DFT results

When KLaHf$_2$S$_6$ (space group P4/mmm, tetragonal) is calculated with PBEsol (remark: without LO-TO splitting), the highest optical phonon frequency at Γ is 451 cm^-1. We ran vdW-DF on SrTi$_2$SnS$_6$ (space group P4/mmm, tetragonal) (4 GPa) and found that its mean density of states in a window of roughly ±0.2 eV centred on E$_F$ is 0.283 states/eV per atom. We ran PBE+U on Ni$_4$SnO$_8$ (space group R$\bar{3}$m, rhombohedral) and found that its largest atomic spin magnetic moment is 1.790 Bohr magnetons. When spinel MgIn2O4 (space group Fd-3m) (at 10 GPa) is calculated with CHGNet 0.3.0 (machine-learned potential), the V/N is 12.4 Å^3/atom. When ScPb2BiO6 (space group Fm-3m) is calculated with LDA (remark: doubtful), the hole effective mass m$_h$* harmonically averaged over directions is 1.493 m₀. When α-lithium gallate (ε_[0001] = -1%, uniaxial) is calculated with GW (G₀W₀@PBE), the calculated minimum direct band gap is 6.306 eV. Experimentally, unstrained LiGaO2 (Pna21) has a band gap of 5.6 eV (powder, optical band gap). We ran SevenNet-0 (machine-learned potential) on BaCaZr$_2$O$_6$ (space group Fm$\bar{3}$m, cubic) and found that its bulk modulus is 156 GPa. We ran LDA on SnGe$_2$SiO$_8$ (space group C2/m, monoclinic) ((001) biaxial strain, ε = +1.5%) and found that its hole effective mass m$_h$* harmonically averaged over directions is 1.372 m₀, its strain energy per atom is 5.289 meV atom⁻¹ and its average in-plane stress (σ$_{xx}$ + σ$_{yy}$)/2 (tensile > 0) is 5.983 GPa. When 2H-SiC (space group P63mc) (-3% uniaxial strain along [1-100], other dimensions held) is calculated with GFN1-xTB (tight binding), the calculated minimum direct band gap is 4.117 eV. Measurements on unstrained SiC (cubic, F-43m) find a smallest direct gap of 6.0 eV (300 K). We ran PBE on Nb$_3$Co$_2$Si (space group Fd$\bar{3}$m, cubic) and found that its magnetic moment per atom is 0.01 μB/atom. When RuCoPtNi (space group Pmmm) is calculated with PBE, the V/N is 12.9 Å^3/atom. When MoReS$_3$Se (space group Pm, monoclinic) ((001) biaxial strain, ε = +1%) is calculated with PBE+D3(BJ), the longest S bond length in the first coordination shell is 2.457 Å and the relative change in the (001) interplanar spacing is -0.561 %. When RuCo$_3$Si$_4$ (space group R3, rhombohedral) ((0001) biaxial strain, ε = +1.5%) is calculated with PBE, the V/N is 11.8 Å^3/atom. When 1T-rhodium ditelluride ((0001) biaxial strain, ε = +2.4%) is calculated with r2SCAN+rVV10, the V/N is 24.6 Å^3/atom. In experiments on unstrained RhTe2 (Pa-3), the volume is 22.27 Å³/atom (diffraction). We ran PBE on TiTaAlC (space group P$\bar{3}$m1, trigonal) and found that its mean density of states in a window of roughly ±0.2 eV centred on E$_F$ is 0.271 states/eV per atom. When Ta$_2$NbSi$_6$ (space group C222, orthorhombic) is calculated with PET-OMat-S (machine-learned potential), the lowest zone-center optical phonon frequency (negative if imaginary) is 114.0 cm^-1. We ran PBE on NiAuZn$_2$Ge$_2$ (space group R3m, rhombohedral) (fixed PtAuZn$_2$Ge$_2$ cell) and found that its mean density of states in a window of roughly ±0.2 eV centred on E$_F$ is 0.378 states/eV per atom. We ran PBE+D3(BJ) on LiAuI$_4$ (space group P2$_1$/c, monoclinic) ((001) biaxial strain, ε = +1.5%) and found that its strain energy per atom is 1.347 meV atom⁻¹ and its average in-plane stress (σ$_{xx}$ + σ$_{yy}$)/2 (tensile > 0) is 0.461 GPa. We ran PBEsol on Os4Li3Si3 (space group C2/m) (remark: doubtful: the average over energy may be far from the value at the Fermi level itself, and can even change the other way) and found that its mean density of states in a window of roughly ±0.2 eV centred on E$_F$ is 0.551 states/eV per atom. When Y6ScGaN8 (space group P2/m) (+2.4% biaxial strain in the (001) plane) is calculated with PBEsol, the calculated minimum direct band gap is 0.220 eV. We ran PET-OMat-S (machine-learned potential) on IrCuNiAl$_3$ (space group P4mm, tetragonal) and found that its C$_{44}$ is 106.5 GPa, its Hill-averaged Poisson ratio is 0.294, its aggregate compressional wave velocity V$_P$ is 5.581 km s⁻¹, its polycrystalline transverse sound velocity is 3.014 km s⁻¹ and its θ$_D$^el is 425.9 K. When a sheet of ZrS2 is calculated with WC, the IP is 6.39 eV. We ran PET-OMAD-S (machine-learned potential) on carbon (C) (space group Fd$\bar{3}$m, cubic) and found that its V/N is 5.6 Å^3/atom. Experimentally, it has a volume of 5.67 Å³/atom (323 K, diffraction). When a two-dimensional crystal of Ge$_4$NH$_4$Cl is calculated with r2SCAN (remark: doubtful), the IP is 4.81 eV.